Simulation summary

cubic ScSn<sub>3</sub>Si<sub>4</sub> in Pm-3m, cubic was studied in PBEsol, where its volume equals 21.8 Å3/atom.

monoclinic Hf<sub>2</sub>Ti<sub>3</sub>Mo<sub>3</sub>N<sub>8</sub> in Pm, monoclinic (at a pressure of 15 GPa) was studied in PBE, where its volume equals 10.0 Å3/atom.

Experiment gives Zr (Im-3m) a volume of 23.72 Å³/atom (diffraction). omega-Zr was studied in EAM (force field), where its volume equals 23.4 Å3/atom.

Within MACE-MPA-0 (machine-learned potential), Ir4GeSi3 in R3 is found to have a volume of 13.6 Å3/atom.

Measurements on GaP (F-43m) find a volume of 20.24 Å³/atom (diffraction). rhombohedral GaP in R-3m, rhombohedral was studied in GFN1-xTB (tight binding), where its volume equals 23.6 Å3/atom.

orthorhombic Cd<sub>3</sub>Se<sub>2</sub>S in Imm2, orthorhombic was studied in PBE, where its volume equals 28.5 Å3/atom.

As measured, Zn2As2O7 (C2/c) has a volume of 12.13 Å³/atom (240 K, diffraction). Zn2As2O7 in C2/m was studied in PBE, where its volume equals 12.6 Å3/atom.

orthorhombic InGaSeTe in Fmmm, orthorhombic was studied in PBEsol, where its volume equals 26.8 Å3/atom.